{"formula": "Ta₂O₃", "sg": "#15", "xc": "DFT (PBEsol)", "density of states within about 0.2 eV of the Fermi energy [states/eV per atom]": 0.220, "isotropic shear modulus μ (Hill approximation) [GPa]": 113.8, "aggregate Young's modulus Y (VRH) [GPa]": 295.9, "Voigt-Reuss-Hill Poisson ratio ν_VRH": 0.300, "longitudinal acoustic velocity (polycrystalline average) [km s⁻¹]": 5.714, "transverse elastic wave velocity in the polycrystal [km s⁻¹]": 3.052}
{"formula": "BaRaCaSeO₆", "sg": "#216", "xc": "DFT (PBEsol)", "remark": "without LO-TO splitting", "highest phonon wavenumber at q = 0 (without LO–TO splitting) [cm-1]": 690}
{"formula": "MgScPtCu", "sg": "F-43m", "xc": "r2SCAN meta-GGA", "volume per atom [Å³/atom]": 16.3}
{"formula": "CdYAuGa", "sg": "#216", "xc": "rSCAN", "volume per atom [Å³/atom]": 20.6}
{"formula": "PtAgCu", "sg": "I4mm", "xc": "EAM (force field)", "remark": "doubtful: it relaxed to a cell whose proportions differ from the given one's by over 8%", "isotropic shear modulus μ (Hill approximation) [GPa]": 51.59, "aggregate Young's modulus Y (VRH) [GPa]": 139.0, "elastic stiffness constant C11 [GPa]": 256.5, "elastic stiffness constant C12 [GPa]": 94.45, "elastic stiffness constant C13 [GPa]": 125.2, "elastic stiffness constant C33 [GPa]": 174.7}
{"formula": "Be₂SSe", "sg": "#122", "xc": "PET-OMAD-S+D3(BJ) (machine-learned potential)", "ΔEf [eV per atom]": -0.97}
{"formula": "Zn₃Se₂Te", "sg": "#44", "xc": "DFT (PBEsol)", "ΔEf [eV per atom]": -0.57}
{"formula": "Sr₂Fe₂OS₂H₂", "sg": "#139", "case": "fixed Sr₂Fe₂OS₂F₂ cell", "xc": "r2SCAN meta-GGA", "remark": "without LO-TO splitting", "highest phonon wavenumber at q = 0 (without LO–TO splitting) [cm-1]": 942}
{"formula": "MgCdV₂O₇", "sg": "#5", "xc": "r2SCAN meta-GGA", "remark": "doubtful: two programs disagree under PBEsol", "mean linear thermal expansivity at room temperature [ppm/K]": 5.327}
{"formula": "HfW2Si2C5", "sg": "R3m", "xc": "PET-OMat-S (machine-learned potential)", "isotropic shear modulus μ (Hill approximation) [GPa]": 59.08, "aggregate Young's modulus Y (VRH) [GPa]": 160.9, "elastic stiffness constant C11 [GPa]": 300.6, "elastic stiffness constant C12 [GPa]": 130.9, "elastic stiffness constant C13 [GPa]": 127.5, "elastic stiffness constant C33 [GPa]": 384.9}
{"formula": "BaSr₂BPO₃", "sg": "#186", "xc": "r2SCAN meta-GGA", "volumetric mass density [g/cm3]": 4.162, "average nearest-neighbor distance ⟨dNN⟩ [Å]": 2.073, "cell parameter a [Å]": 5.335, "cell parameter along the c axis [Å]": 13.02, "average bond length from Sr to its 3 closest atoms [Å]": 2.581, "average bond length from Ba to its 3 closest atoms [Å]": 2.723}
{"formula": "NaTlS2", "sg": "P-6m2", "xc": "DFT (PBEsol)", "volume per atom [Å³/atom]": 25.3}
{"formula": "RuNi₃Si₈", "sg": "#221", "case": "(001) plane strained biaxially by +1.6%", "xc": "DFT (PBEsol)", "resistivity ρ at 300 K [μΩ cm]": 13.2}
{"formula": "Ba₃Y", "sg": "#123", "xc": "r2SCAN meta-GGA", "volume per atom [Å³/atom]": 54.4}
{"formula": "LaCuP", "sg": "#109", "xc": "DFT (PBEsol)", "ΔEf [eV per atom]": -1.04}
{"formula": "RbMgSbI₆", "sg": "#149", "case": "at 6 gigapascals", "xc": "HSE06 hybrid DFT", "remark": "without LO-TO splitting", "highest phonon wavenumber at q = 0 (without LO–TO splitting) [cm-1]": 265}
{"formula": "cobalt monoboride", "sg": "#62", "case": "(010) plane strained biaxially by +3%", "xc": "BLYP", "volume per atom [Å³/atom]": 8.3, "expt.": "unstrained CoB (Pnma): volume 7.86 Å³/atom (diffraction)"}
{"formula": "LaNiSb", "sg": "#216", "case": "fixed LuNiSb cell", "xc": "DFT (PBEsol)", "theoretical min. direct gap [eV]": 0.538}
{"formula": "AgLaCu", "sg": "#129", "xc": "DFT (PBEsol)", "remark": "doubtful", "c-axis resistivity–mean free path product [10⁻¹⁶ Ω m²]": 16.75}
{"formula": "beta-BaZrP₂O₈", "xc": "PBEsol0", "remark": "without LO-TO splitting", "highest phonon wavenumber at q = 0 (without LO–TO splitting) [cm-1]": 1241}
{"formula": "Al₃AsSb₂", "sg": "#119", "xc": "HSE06 hybrid DFT", "theoretical band-gap energy [eV]": 1.62}
{"formula": "In₂PdClBr₃", "sg": "#38", "xc": "HSE06 hybrid DFT", "theoretical band-gap energy [eV]": 0.88}
{"formula": "Cd₃ZnSe₃Te", "sg": "#156", "xc": "r2SCAN+D3(BJ)", "theoretical min. direct gap [eV]": 0.996}
{"formula": "HfZrRu₂As₂", "sg": "#115", "xc": "r2SCAN+SOC", "volume per atom [Å³/atom]": 18.6}
{"formula": "Be2Si2Bi3Sb", "sg": "C2", "xc": "SevenNet-l3i5 (machine-learned potential)", "ΔEf [eV per atom]": 0.29}
{"formula": "Sc₂InGaN₄", "sg": "#166", "xc": "PET-OMAD-S (machine-learned potential)", "remark": "without LO-TO splitting", "highest phonon wavenumber at q = 0 (without LO–TO splitting) [cm-1]": 643}
{"formula": "AgPdAu₆", "sg": "#139", "xc": "r2SCAN meta-GGA", "volumetric mass density [g/cm3]": 16.91, "average nearest-neighbor distance ⟨dNN⟩ [Å]": 2.870, "cell parameter a [Å]": 4.106, "cell parameter along the c axis [Å]": 16.26, "⟨dNN⟩ (Ag site, 12-fold coordination) [Å]": 2.874}
{"formula": "Na₂LiTaS₄", "sg": "#111", "case": "uniaxial [100] strain of -2%", "xc": "r2SCAN meta-GGA", "theoretical band-gap energy [eV]": 3.50}
{"formula": "Nb₄Ru", "sg": "#87", "xc": "r2SCAN meta-GGA", "volumetric mass density [g/cm3]": 9.225, "average nearest-neighbor distance ⟨dNN⟩ [Å]": 2.783, "cell parameter a [Å]": 7.244, "cell parameter along the c axis [Å]": 3.243, "⟨dNN⟩ (Nb site, 12-fold coordination) [Å]": 2.949}
{"formula": "In₅NP₂As₂", "sg": "#160", "case": "(0001) plane strained biaxially by -0.8%", "xc": "HSE06 hybrid DFT", "E_strained − E_unstrained [meV per atom]": 1.424, "average in-plane stress (σxx + σyy)/2 (tensile > 0) [GPa]": -1.145}
{"formula": "Fe4Cu5", "sg": "I4/mmm", "xc": "r2SCAN meta-GGA", "volume per atom [Å³/atom]": 11.8}
{"formula": "beta-Ti₃Au", "sg": "#223", "xc": "r2SCAN meta-GGA", "cell parameter a [Å]": 5.084, "volumetric mass density [g/cm3]": 8.608, "average nearest-neighbor distance ⟨dNN⟩ [Å]": 2.617, "expt.": "a = 5.096 Å (A15, X-ray diffraction)"}